{"compound": "Lu2Ti2O7", "space_group": "C2/m", "system": "-3% uniaxial strain along [001]", "method": "PET-OMat-S (machine-learned potential)", "average volume per atom [Å^3/atom]": 14}
{"compound": "SrVAsO6", "space_group": "P312", "method": "DFT-r2SCAN", "average volume per atom [Å^3/atom]": 13}
{"compound": "IGZO", "space_group": "R3m", "method": "SevenNet-0 (machine-learned potential)", "average volume per atom [Å^3/atom]": 12}
{"compound": "ordered SnSSe0.5Te0.5", "space_group": "P3m1", "method": "r2SCAN+rVV10", "average volume per atom [Å^3/atom]": 26}
{"compound": "NbIrCo intermetallic", "space_group": "P63/mmc", "system": "under 8 GPa pressure", "method": "r2SCAN+SOC", "average volume per atom [Å^3/atom]": 13}
{"compound": "MoSiGe", "space_group": "P3212", "method": "DFT-r2SCAN", "average volume per atom [Å^3/atom]": 14}
{"compound": "Pb4SnS3Se2", "space_group": "Imm2", "system": "-3% isotropic strain within the (100) plane", "method": "SCAN+rVV10", "average volume per atom [Å^3/atom]": 26}
{"compound": "C40 vanadium disilicide", "space_group": "P6222", "system": "ε_[11-20] = +1.2%, uniaxial", "method": "DFT-r2SCAN", "average volume per atom [Å^3/atom]": 13, "expt.": "unstrained VSi2 (P6422): volume = 12.82 Å³/atom (diffraction)"}
{"compound": "scandium silicide Sc2Si", "space_group": "P4/nmm", "method": "BEEF-vdW", "average volume per atom [Å^3/atom]": 20}
{"compound": "NaSnAs", "space_group": "R3m", "method": "DFT-r2SCAN", "average volume per atom [Å^3/atom]": 27}
{"compound": "lithium silver zinc bromide LiAgZnBr4", "space_group": "I-4", "method": "DFT-HSE06", "average volume per atom [Å^3/atom]": 30}
{"compound": "Zr2CoNi intermetallic", "space_group": "P21/m", "system": "+0.5% isotropic strain within the (001) plane", "method": "r2SCAN+rVV10", "average volume per atom [Å^3/atom]": 16}
{"compound": "Nb2Si", "space_group": "P63/mmc", "method": "vdW-DF3-opt2", "average volume per atom [Å^3/atom]": 16}
{"compound": "Mo3As2P", "space_group": "P-62c", "method": "DFT-r2SCAN", "average volume per atom [Å^3/atom]": 16}
{"compound": "ScTiAl6 intermetallic", "space_group": "Fm-3m", "method": "LAK", "average volume per atom [Å^3/atom]": 16}
{"compound": "YTlGeI6", "space_group": "P312", "method": "DFT-r2SCAN", "average volume per atom [Å^3/atom]": 44}